PBE+D3(BJ) run on ZrTiN2Cl2 in Pmm2 finished: lowest optical phonon at the zone centre (negative if imaginary) = 78.14 cm⁻¹
PBE run on Mg2SSe in P3m1 finished: static permittivity = 7.1
PBEsol run on CoPd in P-6m2 finished: net moment = 1.12 μB/atom; vs experiment: CoPd (phase not stated): saturation moment per atom = 1.16 μB
r²SCAN run on YLuTa2O8 in C2, -2.4% equibiaxial strain in (001) finished: hole mass (harmonic mean over directions) = 1.813 m_e, energy relative to the unstrained cell = 12.81 meV/atom, mean in-plane stress, positive in tension = -6.964 GPa
HSE06@PBE run on LuNbO4 (lutetium orthoniobate) in Cmmm finished: calculated band gap = 4.29 eV
PBE run on InGa2Al3As6 in P31m (remark: doubtful) finished: static permittivity = 14.3
PBEsol run on BaLaBiI8 in C2 finished: mean electron mass = 0.49 m_e
PET-MAD-S 1.6 (machine-learned potential) run on PaIr3 in Pm-3m, +1.2% biaxial strain in the (001) plane finished: volume = 17.3 Å³/atom; vs experiment: unstrained PaIr3 (Pm-3m): volume = 16.57 Å³/atom (diffraction)
MACE-MPA-0 (machine-learned potential) run on HfZrSn2O8 in P2 (remark: without LO-TO splitting) finished: top optical phonon = 713 cm-1
r²SCAN run on CuAl in P-6m2 finished: lowest optical phonon at the zone centre (negative if imaginary) = 182.5 cm⁻¹
HSE06 run on InBPBi in Pmm2 finished: calculated band gap = 0.00 eV
LDA run on stishovite (silicon(IV) oxide), uniaxial [110] strain of -2.4% finished: volume = 7.5 Å³/atom; vs experiment: unstrained SiO2 (P42/mnm): volume = 7.75 Å³/atom (diffraction)
MACE-MPA-0+D3(BJ) (machine-learned potential) run on InTe (indium(II) telluride) in P6_3/mmc finished: elastic constant C44 = 8.59 GPa, Poisson's ratio (Hill average) = 0.279
PBEsol run on Ge2SiN4 in P2_1/m finished: mean electron mass = 0.34 m_e
PBEsol run on Al2O2Se in I4/mmm finished: density of states within about 0.2 eV of the Fermi level = 0.141 states/eV per atom
SevenNet-0 (machine-learned potential) run on EuFe2PAs in I4mm, -2.4% uniaxial strain along [100] finished: energy relative to the unstrained cell = 2.876 meV/atom, uniaxial stress, positive in tension = -2.288 GPa
PW91 run on IrPtGeSi in Pm (remark: doubtful: it includes the strain energy of another functional's geometry) finished: energy of formation = -0.57 eV/atom
PBE run on CoAl5 in R-3c, in the unit cell of MoAl5 finished: density of states within about 0.4 eV of the Fermi level = 0.681 states/eV per atom
rVV10 run on ZrPt3S4Se4 in P2/m finished: lattice constant a = 6.257 Å, lattice constant b = 3.708 Å, lattice constant c = 11.21 Å, density = 7.156 g/cm³, mean distance to the nearest neighbour = 2.526 Å, β of the conventional cell = 91.35 °
GW (G0W0 from PBE) run on O2-lithium cobalt dioxide, -2.25% equibiaxial strain in (0001) finished: calculated smallest direct gap = 2.248 eV
HSE03 run on Ge2PBr, sheet finished: ionization energy = 5.58 eV
PBE+D3(BJ) run on ScTaCl8 in P2, -1% equibiaxial strain in (001) (remark: without LO-TO splitting) finished: top optical phonon = 407 cm-1
PBEsol run on Zn2STe in P3m1, uniaxial [1-100] strain of -2.25% finished: lattice constant a = 3.982 Å, lattice constant c = 19.94 Å, density = 5.202 g/cm³, mean distance to the nearest neighbour = 2.403 Å, shortest distance from S to its first shell of neighbours = 2.300 Å, longest distance from S to its first shell of neighbours = 2.418 Å
PET-MAD-S 1.6 (machine-learned potential) run on Ca3BN2Br3 in R32 finished: shear modulus (Hill average) = 12.56 GPa, Young's modulus (Hill average) = 31.30 GPa, elastic constant C11 = 42.35 GPa, elastic constant C12 = 11.82 GPa, elastic constant C13 = 11.50 GPa, elastic constant C33 = 31.98 GPa